r2SCAN+rVV10, harmonic gives Li2CN2 (I4/mmm) a lowest Γ-point optical phonon frequency (r2SCAN, negative if imaginary) of 290 cm⁻¹, a max. phonon frequency at q = 0 (r2SCAN, without NAC) of 2060 cm⁻¹, a softest cell-doubling zone-boundary phonon in r2SCAN (imaginary frequencies given as negative) of 51 cm⁻¹, a r2SCAN imaginary soft-mode frequency (most negative value, 0 if none) of 0 cm⁻¹, a highest phonon frequency calculated with r2SCAN of 2219 cm⁻¹ and a mean phonon wavenumber at the r²SCAN level of 570 cm⁻¹. When it is measured, the highest zone-centre phonon is 2035 cm⁻¹ (powder, diffuse-reflectance FTIR). r2SCAN+rVV10 predicts that CuGaSeS (No. 24) has a volumetric mass density of 5.10 g/cm3, an energy relative to the most stable decomposition products of 8 meV/atom and a cohesive energy of 3.86 eV atom⁻¹. PBEsol+DMFT at 1000 K predicts that MgMnF6 (No. 148) (double counting: following, bands: pbesol, kelvin: 1000) has a DMFT magnetic-ion character of the band-edge states (lesser of the two edge values, 0 if there is no gap or a broad band defines it) of 76 %. r2SCAN+U predicts that TlCrO3 (Pnma) has a bulk modulus B_0 of 196 GPa.